Computed values

crystal & symmetry & system & method & remark & result & experiment \\
\hline
MoTiN2 & P-6 & (0001) in-plane biaxial strain of -0.8% & PET-OMat-S (machine-learned potential) & - & strain energy 2.411 meV/atom; avg. in-plane stress (+ = tension) -4.682 GPa & - \\
Bi4NiCr3 & P-3m1 & - & r2SCAN meta-GGA & - & net magnetic moment μ 1.35 μ_B/atom & - \\
WTaTe4 & P-3m1 & - & DFT-LDA & - & atomic volume 24.8 A^3/atom & - \\
ZnCd4Te5 & Cm & - & MACE-MPA-0 (machine-learned potential) & - & bulk elastic modulus 36 GPa & - \\
α-cristobalite germanium oxide & P4_12_12 & uniaxial strain ∥ [110]: +1%, transverse dimensions constant & DFT (PBEsol) & without LO-TO splitting & highest optical phonon frequency at Γ 909 cm-1 & unstrained GeO2 (rutile-type, P42/mnm): highest zone-centre phonon 873 cm⁻¹ (300 K, micro-Raman spectroscopy) \\
HgPbS2 & P-6m2 & - & vdW-DF-C09 & - & calculated electronic band gap 0.00 eV & - \\
AuNi3 & Fm-3m & - & DFT (PBE) & - & atomic volume 12.8 A^3/atom & - \\
HfTiO4 (hafnium titanate) & Pc & in the unit cell of HfZrO4 & WC & - & calculated electronic band gap 2.76 eV & HfTiO4 (orthorhombic, Pbcn): optical gap 3.42 eV (film, annealed, indirect allowed transition, XPS Hf:Ti 0.38:0.62, optical absorption) \\
zinc-blende tantalum monocarbide & - & - & r2SCAN meta-GGA & - & DOS near EF (about ±0.2 eV) 0.320 states/eV per atom; ⟨vF⟩ 7.589 10⁵ m/s; Voigt–Reuss–Hill shear modulus 91.81 GPa; Hill-averaged Young's modulus 244.0 GPa; single-crystal elastic constant C11 349.7 GPa; single-crystal elastic constant C12 181.1 GPa & TaC (B1, Fm-3m): shear modulus 220 GPa (300 K); TaC (Fm-3m): Young's modulus 560 GPa \\
NaCl (table salt) & P6_3/mmc & starting from the P-62m structure & PET-OMat-S+D3(BJ) (machine-learned potential) & - & ΔHf -2.02 eV atom⁻¹ & NaCl (Fm-3m): formation enthalpy -411 kJ/mol, or -2.13 eV/atom (298 K, bomb calorimetry) \\
In3Sc4N7 & R-3m & ordered, space group R-3m, 29% unlike pairs & DFT (PBE) & - & atomic volume 12.2 A^3/atom & - \\
K5NaSe3 & P-62m & - & DFT (PBEsol) & - & frequency of the lowest Γ-point optical mode (negative values denote imaginary frequencies) -33.78 cm-1 & - \\
NbW3S7Se & P3m1 & (0001) in-plane biaxial strain of +2% & PBE+D3(BJ) & - & atomic volume 18.6 A^3/atom & - \\
GaPd3 & Pm-3m & - & DFT (PBEsol) & - & calculated electronic band gap 0.00 eV & - \\
Fe2CoNi & P4/mmm & - & r²SCAN+rVV10 & - & net magnetic moment μ 1.97 μ_B/atom & - \\
GaSc6YN8 & Pm & - & SevenNet-l3i5 (machine-learned potential) & - & frequency of the lowest Γ-point optical mode (negative values denote imaginary frequencies) 50.14 cm-1 & - \\
fcc palladium & - & - & DFT (PBEsol) & - & ⟨dNN⟩ 2.743 Å; cell parameter a 3.880 Å; average nearest-neighbor distance at the 12-coordinate Pd site 2.743 Å & a = 3.88 Å \\
Sn2Cu3Ag3 & Pmm2 & - & WC+SOC & - & DOS near EF (about ±0.2 eV) 0.276 states/eV per atom & - \\
NiNb2Ti5Si8 & Pm & (001) in-plane biaxial strain of +2% & DFT (PBEsol) & - & DOS near EF (about ±0.4 eV) 0.502 states/eV per atom; strain energy 8.145 meV/atom; avg. in-plane stress (+ = tension) 4.296 GPa & - \\
Cd2SeTe & R-3m & - & PET-OMat-S (machine-learned potential) & - & atomic volume 26.3 A^3/atom & - \\
Fe2Si3 & P-4c2 & ε_[100] = +1.5%, uniaxial & PET-OMAD-S (machine-learned potential) & - & strain energy 0.465 meV/atom; tension-positive uniaxial stress 2.656 GPa & - \\
Sn3SSeTe & P3m1 & in the unit cell of Pb3SSeTe & r2SCAN meta-GGA & - & ⟨dNN⟩ 2.930 Å; average nearest-neighbor distance at the 6-coordinate Sn site 3.129 Å & - \\
SnZnTi6 & P-6m2 & - & PET-OMAD-S (machine-learned potential) & - & frequency of the lowest Γ-point optical mode (negative values denote imaginary frequencies) 119.1 cm-1 & - \\
ZrTaSi4 & Pmma & - & SevenNet-0 (machine-learned potential) & - & Voigt–Reuss–Hill shear modulus 51.96 GPa; Hill-averaged Young's modulus 140.2 GPa & - \\
ReTaS2Te2 & P-6m2 & - & PET-OMat-S (machine-learned potential) & doubtful: it includes the strain energy of another functional's geometry & ΔHf -0.42 eV atom⁻¹ & - \\
Pd2Pt2GeSi3 & Pm & at 5 gigapascals & r2SCAN meta-GGA & - & atomic volume 14.9 A^3/atom & - \\
GaAlAsBi & I2_12_12_1 & (001) in-plane biaxial strain of +2% & r2SCAN meta-GGA & - & longest Al–neighbour distance in the first coordination sphere 2.748 Å; relative change in the (001) interplanar spacing -1.892 % & - \\
MgSrS2 & P4/mmm & - & HSE06 hybrid DFT & - & calculated electronic band gap 2.52 eV & - \\
Ga5In5CoLa2 & I-4m2 & - & DFT (PBE) & - & atomic volume 23.8 A^3/atom & - \\
BiSc2SbSe4Te2 & - & sheet, biaxially strained in plane by +2% & DFT (PBEsol) & - & electron effective mass 0.16 m_0 & - \\
Sn2GePb & P3m1 & - & PET-MAD-S 1.6 (machine-learned potential) & - & Voigt–Reuss–Hill shear modulus 19.42 GPa; Hill-averaged Young's modulus 50.56 GPa; single-crystal elastic constant C11 69.87 GPa; single-crystal elastic constant C12 29.83 GPa; single-crystal elastic constant C13 25.63 GPa; single-crystal elastic constant C33 80.16 GPa & - \\
Ge2SbGaTe5 & P3m1 & - & DFT-LDA & doubtful: it includes the strain energy of another functional's geometry & ΔHf -0.10 eV atom⁻¹ & - \\